First-principles data

GGA-PBEsol run on Mg2GeO4 (Cmc21), on the lattice of Mg2SiO4 (remark: without LO-TO splitting) finished: top zone-centre optical mode = 795 1/cm; vs experimental value: unstrained Mg2GeO4 (Fd-3m): highest zone-centre phonon 777 cm⁻¹ (powder, Raman)